r2SCAN+rVV10 predicts that PtCaSb (Pnma) has a mean atomic volume of 22.0 Å³ per atom.

r2SCAN+U predicts that Mo2MgLa4O12 (R-3) has a mean atomic volume of 12.6 Å³ per atom.

DFT (r2SCAN) predicts that In4CdPtTb (P4/mmm) has a mean atomic volume of 22.9 Å³ per atom.

r2SCAN+rVV10 predicts that ThCr2Si2-type Zn2BaAs2 has a mean atomic volume of 22.6 Å³ per atom. When Zn2BaAs2 (Pnma) is measured, the volume is 23.19 Å³/atom (diffraction).